crystal, symmetry, case, theory, remark, result, experiment
CsCl-type IRb, -, -, MS2, -, C44 5.25 GPa, -
PbZnSe2 (lead zinc selenide), R3m, constrained to the PbCdSe2 lattice, rev-vdW-DF2, -, calculated smallest direct gap 0.909 eV, -
Ga2SeTe3Tl2, Fmm2, -, MACE-MPA-0 (machine-learned potential), -, formation energy -0.44 eV per atom, -
GeIr3PdSi3, Pm, -, r²SCAN, -, electronic DOS in a window of about ±0.2 eV centered on the Fermi energy 0.214 states/eV per atom, -
PbSSnTe, P2/m, -, MACE-MPA-0 (machine-learned potential), -, relative energy E_rel (reference: R3m ordering) 5.518 meV per atom, -
S, P3_121, -, GW (G0W0 from PBEsol), -, calculated VBM–CBM gap 3.02 eV, "S (native sulfur, Fddd): band gap 2.6 eV (approximate)"
Co6Ge3MgSi3, P-6m2, -, PET-OMat-S (machine-learned potential), -, VRH shear modulus G 89.06 GPa; Hill-averaged Young's modulus 226.5 GPa; C11 267.9 GPa; C12 97.03 GPa; C13 91.85 GPa; C33 415.3 GPa, -
CMnP, Pmm2, -, GGA-PBEsol, -, net spin moment 0.94 μ_B/atom, -
Zr-Cr-W-Re compound Zr2Cr2WRe, C2/m, -, SevenNet-l3i5 (machine-learned potential), -, bulk modulus 193 GPa, -
BiFeO3 (bismuth iron oxide), P4mm, +1.6% (001) biaxial strain, mBJ, -, electron effective mass m* 0.44 m0, -
Mn-Fe-Ni compound MnFeNi6, P4/mmm, -, GGA-PBEsol, -, calculated VBM–CBM gap 0.00 eV, -
Ca2Ni6P5 (calcium nickel phosphide), I4/mmm, external pressure of 6 GPa, r²SCAN, -, electronic DOS in a window of about ±0.4 eV centered on the Fermi energy 0.511 states/eV per atom, -
MgZn3Se4 (magnesium zinc selenide), Pm-3m, -, GGA-PBEsol, doubtful, electronic DOS in a window of about ±0.2 eV centered on the Fermi energy 0.229 states/eV per atom, -
rock salt PbS, -, -, PET-OMat-S (machine-learned potential), without LO-TO splitting, highest Γ-point phonon frequency 42 1/cm, "highest zone-centre phonon 65.04 cm⁻¹ (300 K, zone-centre TO phonon)"
Ba2TiRuO6, P4/mmm, +1% biaxial strain in the (100) plane, PET-OMat-S (machine-learned potential), -, atomic volume 13.3 Å^3/atom, -
Al2Ga2P3Sb, Pm, -, GGA-PBEsol, -, atomic volume 22.2 Å^3/atom, -
GeSi5Sn2, Cm, under uniaxial strain of +2.4% in the [001] direction, GFN1-xTB (tight binding), -, atomic volume 24.5 Å^3/atom, -
RbAu3S2 (rubidium gold sulfide), C2/m, under uniaxial strain of -0.75% in the [010] direction, r²SCAN, -, calculated smallest direct gap 1.733 eV, -
Ge2Hf2IP, P4mm, constrained to the Hf2Si2PI lattice, optB86b-vdW, doubtful, electronic DOS in a window of about ±0.2 eV centered on the Fermi energy 0.173 states/eV per atom, -
Si3Sn, P-4m2, -, GW (G0W0 from PBE), -, calculated smallest direct gap 0.928 eV, -
CsLiWO4 (cesium lithium tungsten oxide), F-43m, -, GGA-PBE, -, bulk modulus 32 GPa, -
cristobalite-like BO4P, -, under uniaxial strain of -1% in the [110] direction, RPBE, doubtful, harmonic mean of the directional hole effective masses 3.786 m0, -
LiCdH2, P4/mmm, -, r²SCAN, -, calculated VBM–CBM gap 0.00 eV, -
Bi3GeSbTe7, P3m1, +3% (0001) biaxial strain, rev-vdW-DF2, -, out-of-plane strain ε_⊥ for the (0001) orientation -3.214 %, -
TiZrS4, P-3m1, -, PBE+D3(BJ), -, formation energy -1.50 eV per atom, -
Mn-Co-Sn compound Mn3Co3Sn2, P-4m2, -2.4% (001) biaxial strain, MACE-MPA-0 (machine-learned potential), -, ΔE vs. the undeformed cell 9.722 meV per atom; mean biaxial stress (tension positive) -4.957 GPa, -
Br2CuFV, P2/m, -, rSCAN, -, net spin moment 0.60 μ_B/atom, -
CCo4Fe4O, Pmmm, -, GGA-PBEsol, -, net spin moment 1.51 μ_B/atom, -
FeGe2NiO6, C2/c, -, r²SCAN, -, "calculated lowest unoccupied minus highest occupied band energy on the Brillouin-zone sampling grid (can exceed the band gap, 0 if smaller than 0.1 eV) 0.00 eV", -
beta-FeP4, -, "(001) biaxial strain, ε_∥ = -4.5%, ε_⊥ = 0", GGA-PBEsol, -, electron effective mass m* 0.57 m0, -
Ba3SiS, Pm-3m, -, GGA-PBE, -, calculated VBM–CBM gap 0.00 eV, -
Cs2BaPbCl6, P4/mmm, -, GGA-PBE, -, atomic volume 40.9 Å^3/atom, -